DFT results

Calculations on a neutral Ge-on-Sn antisite (site 2 of 2) in Sn3GeO8 (space group P2/m) (24-atom cell, from the pure elements) with revPBE+SOC (remark: doubtful: it includes the strain energy of another functional's geometry) yield a defect formation energy of 0.02 eV.

Calculations on ordered In₀.₆Al₀.₄P (space group Cm, monoclinic) with BLYP yield a calculated band gap of 1.19 eV. When In0.6Al0.4P (alloy, P63mc) is measured, the band gap is 2.23 eV (nanostructure, 300 K, photoluminescence).

Calculations on a vanadium dopant on a Mo site in MoNbS₂Se₂ (space group P6̄m2, hexagonal) (site fraction 1/4) with MACE-MPA-0 (machine-learned potential) (remark: doubtful: it includes the strain energy of another functional's geometry) yield a substitution energy of 0.15 eV.

Calculations on the GST (010) surface (space group Cm, monoclinic) (6.0 Å slab) with vdW-DF-cx (remark: doubtful: it includes the strain energy of another functional's geometry) yield a surface energy of 0.31 J/m².

With r2SCAN+rVV10, we obtain for a two-dimensional (2D) nanosheet of 2H-molybdenum ditelluride (space group P6₃/mmc, hexagonal) (3-layer) an electron affinity of 3.97 eV. In the lab, MoTe2 (P63/mmc) shows an electron affinity of 4.14 eV (film, 5.6 nm, UPS valence edge combined with the Tauc gap).

Calculations on a two-dimensional (2D) nanosheet of BiMnSbTe₄ (space group R3m, rhombohedral) (2-layer) with r2SCAN+rVV10 yield a calculated band gap of 0.55 eV.

With PBE, we obtain for a neutral As-on-Zr antisite defect in TiP-type zirconium monoarsenide (Zr-rich limit, 32-atom supercell) a defect formation energy of 5.66 eV.

Calculations on RuCo₃Si₈ (space group Pm3̄m, cubic) with PBE (remark: doubtful: it includes the strain energy of another functional's geometry) yield an energy of formation of -0.38 eV per atom.

Calculations on an In dopant on a Pd site in CuPd₂Li (space group Fm3̄m, cubic) (site fraction 1/16) with revPBE yield a density of states within about 0.4 eV of the Fermi level of 0.350 states/eV per atom.

With PBEsol, we obtain for the W₃Ta₂Ti (100) surface (space group P2/m, monoclinic) (8.4 Å slab) a density of states within about 0.2 eV of the Fermi level of 1.137 states/eV per atom.

With HSEsol, we obtain for the Al₃PAs₂ (112̄0) surface (space group P3m1, trigonal) (4.0 Å slab) a calculated band gap of 2.82 eV.

With PBEsol, we obtain for the beta-yttrium disilicate (110) surface (space group C2/m, monoclinic) (10.8 Å slab) (remark: doubtful: it includes the strain energy of another functional's geometry) a surface energy of 1.17 J/m².

With PBEsol, we obtain for the InAlYN₃ (112̄0) surface (space group P3m1, trigonal) (6.5 Å slab) a surface energy of 1.66 J/m².

Calculations on Al₂InN₃ (space group P3m1, trigonal) with PBE0@PBE yield a calculated smallest direct gap of 2.864 eV.

Calculations on the (11-20) surface of CuPt-ordered InGaSb2 (space group R3m) (6.8 Å film) with PBE yield an ionization potential of 4.61 eV.

Calculations on the fcc tin (001) surface (9.5 Å slab) with r2SCAN yield a work function of 4.24 eV. Experiment gives Sn (I41/amd) a work function of 4.35 eV.

With vdW-DF2, we obtain for molybdenum dibromide dioxide (space group Cc, monoclinic) a mean electron mass of 1.04 electron masses.

With RPBE, we obtain for ReK₂ICl₅ (space group I4mm, tetragonal) (remark: doubtful: it includes the strain energy of another functional's geometry) an energy of formation of -1.30 eV per atom.

Calculations on TiC₂O₆ (space group C222, orthorhombic) with PBEsol yield a mean electronic relative permittivity of 3.916 and a long-wavelength refractive index (mean over directions) of 1.979.

With PBE, we obtain for BiPdSb (space group P1̄, triclinic) an energy of formation of -0.24 eV per atom.

With PBEsol, we obtain for the chromium monosilicide (001) surface (space group P2₁3, cubic) (6.8 Å slab) (remark: doubtful) a mean distance to the nearest neighbour of 2.302 Å, a distance between the film's outermost nuclei of 5.398 Å and a shortest distance between two atoms of 2.191 Å.

With LDA, we obtain for a C dopant on a N site in AlInNSb (space group R3m, rhombohedral) (site fraction 1/7) a lattice constant a of 3.821 Å, a lattice constant c of 19.73 Å, a mean distance from the doped site to its nearest neighbour of 1.928 Å and a change in volume per atom of -0.307 %.

With PBE0@PBE, we obtain for ferroelectric LiTaO3 (space group R3c) a calculated band gap of 6.42 eV. In experiments on LiTaO3 (R3c), the band gap is 4.5 eV (UV absorption edge).

Calculations on the SnNi (010) surface (space group Pnma, orthorhombic) (9.5 Å slab) with PBEsol yield a surface energy of 1.44 J/m².